{"formula": "ZrAgGa2", "sg": "P4/mmm", "case": "+3% biaxial strain in the (001) plane", "xc": "MS2", "calculated energy gap [eV]": 0.00}
{"formula": "BaPdTe", "sg": "P-6m2, hexagonal", "xc": "AM05+SOC", "calculated energy gap [eV]": 0.00}
{"formula": "HP3-silicon disulfide", "xc": "PBE0-1/3", "calculated energy gap [eV]": 5.55}
{"formula": "Hf2Mn2Al3", "sg": "P6/mmm", "xc": "DFT-HSE06", "remark": "not the ground state", "calculated energy gap [eV]": 0.00}
{"formula": "AlNbO4", "sg": "F-43m", "xc": "HISS", "calculated energy gap [eV]": 7.36}
{"formula": "SnSi7", "sg": "R3m", "xc": "revM06", "calculated energy gap [eV]": 1.70}
{"formula": "In3AlN4", "sg": "P-43m, cubic", "xc": "mTASK", "calculated energy gap [eV]": 1.31}
{"formula": "Pb2Sn2CdTe5", "sg": "P3m1, trigonal", "xc": "r²SCAN+SOC", "calculated energy gap [eV]": 0.52}
{"formula": "PdTe2", "sg": "P-3m1", "xc": "AM05", "calculated energy gap [eV]": 0.00, "measured": "band gap 0 eV (C6, a metal, no gap)"}
{"formula": "BaCdCu2Zn", "sg": "I-4m2, tetragonal", "xc": "DFT-HSE06", "calculated energy gap [eV]": 0.00}
{"formula": "HgScAu2Si2", "sg": "P-6m2, hexagonal", "case": "(0001)-plane biaxial strain: +1.5%", "xc": "DFT-HSE06", "calculated energy gap [eV]": 0.00}
{"formula": "Mg4Zn3O7", "sg": "I4/mmm", "xc": "DFT-HSE06", "calculated energy gap [eV]": 3.67}
{"formula": "YMoPb", "sg": "P4/nmm, tetragonal", "case": "cell parameters taken from YMoGe", "xc": "DFT-PBEsol", "calculated energy gap [eV]": 0.00}
{"formula": "ScS2", "sg": "C2/m, monoclinic", "xc": "WC", "calculated energy gap [eV]": 1.32}
{"formula": "HfZr3P2", "sg": "I4mm, tetragonal", "case": "cell parameters taken from HfTi3P2", "xc": "DFT-PBEsol", "calculated energy gap [eV]": 0.00}
{"formula": "Cd3In3Bi3SeS2", "sg": "Cm, monoclinic", "xc": "DFT (LDA)", "calculated energy gap [eV]": 0.00}
{"formula": "Al7P4SbAs2", "sg": "P1, triclinic", "xc": "DD-r²SCANH", "calculated energy gap [eV]": 2.29}
{"formula": "beta-cobalt aluminide", "xc": "GW (G0W0 from PBEsol)", "calculated energy gap [eV]": 0.00, "measured": "band gap 0 eV (metallic, no gap)"}
{"formula": "PdSiS3", "sg": "C2/m, monoclinic", "xc": "DFT-HSE06", "calculated energy gap [eV]": 2.28}
{"formula": "Cd2HgZnS4", "sg": "P-4m2, tetragonal", "xc": "DD-r²SCANH", "calculated energy gap [eV]": 2.10}
{"formula": "WMoSe4", "sg": "Cm, monoclinic", "xc": "r²SCAN50", "calculated energy gap [eV]": 3.29, "measured": "Mo0.5W0.5Se2 (monolayer, P63/mmc): optical gap 1.65 eV (monolayer, 12 K, photoluminescence)"}
{"formula": "Zr2MgIn", "sg": "Pmmm", "case": "on the lattice of Zr2ZnIn", "xc": "HISS", "calculated energy gap [eV]": 0.00}
{"formula": "CsKAu2F8", "sg": "Imm2, orthorhombic", "xc": "HISS+SOC", "calculated energy gap [eV]": 5.82}
{"formula": "Zr3Pd4Sb4", "sg": "I-42m, tetragonal", "xc": "DFT-HSE06", "calculated energy gap [eV]": 0.95}